Computed values

DFT-PBE gives VHfAsP (Imm2, #44) a net magnetic moment μ of 0.17 μ_B/atom.

PBE+U gives a two-dimensional crystal of Bi₂MnTe₄ (biaxial in-plane strain ε = +1.6%) a net magnetic moment μ of 0.71 μ_B/atom.

DFT-r2SCAN predicts that HfCoLi₂F₈ (I-4, #82) has a net magnetic moment μ of 0.25 μ_B/atom.

DFT-PBEsol predicts that VHfO₄ (I-4m2, #119) (initial symmetry I-4m2) has a net magnetic moment μ of 0.17 μ_B/atom.

DFT-r2SCAN predicts that cubic VCaO₃ (pressure: 3 GPa) (remark: doubtful) has a net magnetic moment μ of 0.19 μ_B/atom.

PBE+U predicts that Ni₂FeAs₂O₉ (P1, #1) has a net magnetic moment μ of 0.00 μ_B/atom.

DFT-PBEsol predicts that Mn₂BiScO₆ (R3, #146) has a net magnetic moment μ of 0.20 μ_B/atom.

rev-vdW-DF2 predicts that WReS4 (P-6m2) has a net magnetic moment μ of 0.08 μ_B/atom.

DFT-PBE gives FeSbO4 (F222) (+2.4% biaxial strain in the (100) plane, other dimensions held) a net magnetic moment μ of 0.00 μ_B/atom.

DFT-PBE gives V₃O₂F₄ (Pmn2₁, #31) (lattice parameters set to Mn₃O₂F₄ values) a net magnetic moment μ of 0.78 μ_B/atom.

DFT-PBE gives Bi₂FeMnCa (I-4m2, #119) a net magnetic moment μ of 0.97 μ_B/atom.

DFT-PBEsol predicts that Ti3Mn3InSb (Amm2) (remark: doubtful) has a net magnetic moment μ of 0.55 μ_B/atom.

DFT-r2SCAN predicts that FePbO₂ (P4/mmm, #123) has a net magnetic moment μ of 0.93 μ_B/atom.

revPBE gives Mo4FeCoB4 (P4/m) (+2% biaxial strain in the (110) plane, other dimensions held) a net magnetic moment μ of 0.20 μ_B/atom.

In the lab, Fe0.6Ni0.4 (alloy, Fm-3m) shows a saturation moment per atom of 1.78 μB (magnetisation). DFT-PBE predicts that Ni₂Fe₃ (P4/mmm, #123) has a net magnetic moment μ of 1.79 μ_B/atom.

Experimentally, unstrained GdN (Fm-3m) has a saturation moment per atom of 3.3 μB (0 K). DFT-PBE predicts that rock-salt GdN (-1.5% equibiaxial strain in (001)) has a net magnetic moment μ of 3.50 μ_B/atom.

DFT-PBEsol predicts that Ni₄Au₂Fe (R-3m, #166) has a net magnetic moment μ of 0.75 μ_B/atom.

DFT (LDA) predicts that TiPbN₂ (P-6m2, #187) has a net magnetic moment μ of 0.13 μ_B/atom.

DFT-PBEsol gives half-Heusler NiErSb (F-43m, #216) a net magnetic moment μ of 0.94 μ_B/atom.

DFT-HSE06 gives a two-dimensional crystal of V₂Se₃Te a net magnetic moment μ of 0.33 μ_B/atom.

In the lab, FeBiO3 (perovskite) shows a saturation moment per atom of 0.01 μB (in a saturating field, 5 K, weak ferromagnetism of canted antiferromagnet, epitaxial film, SQUID magnetometry). DFT-r2SCAN gives FeBiO₃ (C2/m, #12) (remark: not the ground state) a net magnetic moment μ of 1.00 μ_B/atom.

PBE+U predicts that Pd₂Gd₃Si₃ (Cmcm, #63) has a net magnetic moment μ of 0.00 μ_B/atom.

rev-vdW-DF2 predicts that MnBr₂ (C2/m, #12) (sheared by +4.5% between the [010] and [001] axes) has a net magnetic moment μ of 0.00 μ_B/atom.

revPBE gives CaCu5-type Pt₅Nd (+1% uniaxial deformation along [0001]) a net magnetic moment μ of 0.52 μ_B/atom.